Calculated properties

When Ca4SbBr5 (space group Immm) is calculated with r2SCAN+rVV10, the average volume per atom is 31.1 Å^3/atom.

When CsRuCuAs2 (space group I-4m2) is calculated with a learned potential, on a structure that the potential relaxed and DFT didn't, the V_MLIP (MLIP-relaxed geometry, not DFT-relaxed) is 23.20 Å^3/atom, the formation energy from a machine-learning potential on its own relaxed structure without DFT relaxation is -0.282 eV per atom and the MLP-predicted formation energy with respect to competing phases for a structure relaxed by the MLP only, without DFT is 117 meV/atom.

When LaSn2 (space group Cmmm) is calculated with DFT-PBE, the total magnetic moment per atom is 0.00 μB/atom.

We ran r2SCAN+rVV10 on Zr5RuSb2 (space group I4/mcm) and found that its spin polarization P of the electric current (P < 0 for minority spin) is 0.0 %, its RMS Fermi velocity vF,rms is 2.31 10⁵ m/s, its lowest intraband plasma frequency over all polarization directions is 2.30 eV, its ρλ figure of merit is 20.8 10⁻¹⁶ Ω m², its resistivity × electron MFP, best axis is 16.3 10⁻¹⁶ Ω m² and its resistivity–mean free path product along the least favorable axis is 24.1 10⁻¹⁶ Ω m².

We ran r2SCAN+rVV10 on RaSnS2 (space group C2/m) and found that its formation energy is -1.43 eV per atom.

When NaZr2N3 (space group Immm) is calculated with a fit to the RPA's screening (on r2SCAN's bands), the inverse screening length is 1.41 Å⁻¹.

When BiZnTe (space group R-3m) is calculated with r2SCAN+D4, the formation energy is -0.27 eV per atom.

We ran r2SCAN+rVV10 on LuYRh4 (space group F-43m) and found that its volume-normalized absorption cross-section of a small spherical particle in water, averaged over λ = 700–1350 nm is 3.0 μm² per μm³ and its volume-normalized absorption cross-section of a small spherical particle in water, averaged over λ = 400–700 nm is 12.7 μm² per μm³.

We ran DFT-r2SCAN on RaRu2B2 (space group I4/mmm) and found that its formation energy is -0.29 eV per atom.

We ran vdW-DF3-opt2 on AgBr8 (space group C2/m) and found that its computed band gap Eg is 0.00 eV.

When RbNbO3 (space group R3m) is calculated with DFT-HSE06, the computed band gap Eg is 4.01 eV.

We ran r2SCAN+rVV10 on CuSH (space group R3m) and found that its crystallographic density Dx is 3.86 g cm⁻³, its E_hull (compound itself excluded from the hull) is 84 meV/atom and its cohesive energy per atom is 3.30 eV per atom.

We ran DFT-HSE06 on ErTaO4 (space group P2/c) (remark: 4f levels left out) and found that its computed band gap Eg is 5.89 eV.

We ran DFT-r2SCAN on NaLa(CO3)2 (space group Pmc21) and found that its bulk modulus K is 39 GPa.

When PON (space group Cc) is calculated with DFT-HSE06, the formation energy is -1.22 eV per atom. In the lab, PON (alloy, I-42d) shows a formation enthalpy of -371.7 kJ/mol, or -1.284 eV/atom (298 K, high-temperature solution calorimetry in sodium molybdate melt).

When Ac2PI (space group R-3m) (wavelength: 633, thickness: 10) is calculated with r2SCAN, for the best-conducting or the mean polarisation, the lowest plasmon energy for the most conductive or the average polarisation is 11.38 eV.

We ran DFT-r2SCAN on TlLaF4 (space group P4/mmm) and found that its computed band gap Eg is 4.34 eV.

When PdAs2 (space group Pa-3) is calculated with DFT-r2SCAN, the formation energy is -0.34 eV per atom.

We ran PET-MAD, harmonic (on a structure that the potential relaxed and DFT didn't) on Cs2BaBiH (space group P4mm) (element: Ba) and found that its MLIP-predicted lowest ω_opt(Γ) (< 0 if imaginary) is 34 cm⁻¹, its maximum phonon frequency at Γ from a machine-learned interatomic potential (no NAC) is 846 cm⁻¹, its MLIP-predicted frequency of the softest cell-doubling mode (negative for an unstable mode) is -15 cm⁻¹, its frequency of the most unstable phonon mode with a machine-learned interatomic potential (negative, or 0 if all modes are stable) is -15 cm⁻¹ and its maximum phonon frequency (machine-learning potential) is 899 cm⁻¹.

We ran DFT-HSE06 on AlPO4 (space group Cmmm) and found that its formation energy is -2.43 eV per atom. Experiment gives AlPO4 (phase not stated) a formation enthalpy of -1733.8 kJ/mol, or -2.9949 eV/atom (single crystal, 298 K).

When SnRe2O9 (space group C2/c) is calculated with HSE06, on the structure from r2SCAN, the high-frequency dielectric constant (HSE06) is 3.04.

When RaPbO3 (space group Pm-3m) is calculated with DFT-r2SCAN, the total magnetic moment per atom is 0.00 μB/atom.

We ran DFT-r2SCAN on Sc3Ga5O12 (space group Pm) and found that its formation energy is -2.74 eV per atom.

We ran r2SCAN+rVV10 on Ca2SnCl6 (space group P-31m) and found that its lowest optical phonon frequency is 26 cm⁻¹, its ω_min of the polar optical modes is 26 cm⁻¹ and its negative-permittivity bandwidth in the 30–330 cm⁻¹ range is 92 cm⁻¹.

When ordered Sr0.25Ca0.75BrF (space group P4mm) is calculated with r2SCAN+rVV10, the pressure derivative of the average refractive index (dn/dP) is 26.43 10⁻³ per GPa, the maximum stress-optic coefficient is 14.1 per TPa, the highest AO figure of merit for longitudinal acoustic waves is 33.96 10⁻¹⁵ s³/kg and the Brillouin figure (n⁷p²/ρv)_max is 215.6 10⁻⁹ m² s/kg.

When ThIrC2 (space group Amm2) is calculated with DFT-r2SCAN, the crystallographic density Dx is 12.62 g cm⁻³, the E_hull (compound itself excluded from the hull) is 196 meV/atom, the cohesive energy per atom is 7.42 eV per atom and the N(EF) is 0.43 per eV per atom.

We ran PBEsol, for the best-conducting or the mean polarisation on Li6Co7Al16 (space group Fm-3m) (wavelength: 633, thickness: 10) (remark: above a zero of ε1 at 1.85 eV that is too damped to count) and found that its lowest plasmon energy for the most conductive or the average polarisation is 16.92 eV.

When ordered K0.5Na0.5N3 (space group P4/mcc) is calculated with r2SCAN, of the electrons alone, at long wavelengths, the index of refraction is 1.608 and the n_max − n_min is 0.251.

We ran DFT-HSE06 on Rb2SrZnBi2 (space group R-3m) and found that its computed smallest direct gap is 1.30 eV, its crystallographic density Dx is 4.95 g cm⁻³ and its E_hull (compound itself excluded from the hull) is 112 meV/atom.

When LiDyPb2 (space group P4/mmm) is calculated with DFT-r2SCAN (remark: 4f moments left out), the total magnetic moment per atom is 0.00 μB/atom.

We ran DFT-r2SCAN on KBaCoH6 (space group F-43m) and found that its formation energy is -0.47 eV per atom.

We ran DFT-r2SCAN on LiPSe2 (space group Cc) and found that its formation energy is -0.60 eV per atom.